First-principles data

At the PBEsol level, Nb3CrMo4 in P4/mmm shows a cell volume per atom of 15.6 Å³/atom.
According to SevenNet-0 (machine-learned potential), HfIr5Al4 in P4/mmm has a cell volume per atom of 14.4 Å³/atom.
At the PBEsol level, AuSi in Pnma shows a cell volume per atom of 18.3 Å³/atom.
When WNi4 (I4/m) is measured, the volume is 11.67 Å³/atom (diffraction). According to rMS-RPBEl, WNi4 in I4/m has a cell volume per atom of 11.4 Å³/atom.
At the SevenNet-l3i5 (machine-learned potential) level, PdTl2Cl6 in Fm-3m shows a cell volume per atom of 27.6 Å³/atom.
According to SevenNet-0 (machine-learned potential), BaPtAu4 in Cmmm (at 4 GPa) has a cell volume per atom of 21.6 Å³/atom.
At the r2SCAN+rVV10+SOC level, InGa5BSb7 in R3m shows a cell volume per atom of 27.8 Å³/atom.
According to HISS, Zr4HfGa in P4/mmm has a cell volume per atom of 22.1 Å³/atom.
According to MACE-MPA-0 (machine-learned potential), HfRhPtZn in I-4m2 has a cell volume per atom of 15.8 Å³/atom.
At the GFN1-xTB (tight binding) level, B3AlP3As in Pmm2 shows a cell volume per atom of 14.3 Å³/atom.
At the PET-OMAD-S (machine-learned potential) level, In4GaSb5 in Imm2 (+1.2% biaxial strain in the (001) plane) shows a cell volume per atom of 33.7 Å³/atom.
At the LDA level, Cu2AgZn in Pm shows a cell volume per atom of 12.7 Å³/atom.
According to revTPSS, ZrSiC2 in P3m1 has a cell volume per atom of 13.3 Å³/atom.
According to r2SCAN, MgCdTe2 in I-42d has a cell volume per atom of 34.5 Å³/atom.
According to r2SCAN, AgCu2Al4 in I4/mmm has a cell volume per atom of 15.4 Å³/atom.
According to MS2, PdRh2 in I4/mmm has a cell volume per atom of 13.9 Å³/atom.
Experimentally, Sn (Fd-3m) has a volume of 34.19 Å³/atom (diffraction). At the PBEsol level, α-tin in Fd-3m shows a cell volume per atom of 35.0 Å³/atom.
At the PBEsol level, Hf2RuRh in P4/mmm shows a cell volume per atom of 16.7 Å³/atom.
At the PET-OMAD-S (machine-learned potential) level, Na2InAlS4 in I-4 shows a cell volume per atom of 24.2 Å³/atom.
At the HSE06 level, In2Au3Sb5 in R3m shows a cell volume per atom of 31.3 Å³/atom.
At the PBEsol level, Na2LiMoF6 in Fm-3m shows a cell volume per atom of 12.6 Å³/atom.
At the PET-OMAD-S (machine-learned potential) level, TaNb5C3 in Cm shows a cell volume per atom of 13.8 Å³/atom.
According to r2SCAN+D3(BJ), AsFCl2 in Cm (at 6 GPa) has a cell volume per atom of 19.5 Å³/atom.
In the lab, ScTe (P63/mmc) shows a volume of 24.71 Å³/atom (293 K, diffraction). At the PBEsol level, ScTe in P4/nmm shows a cell volume per atom of 24.2 Å³/atom.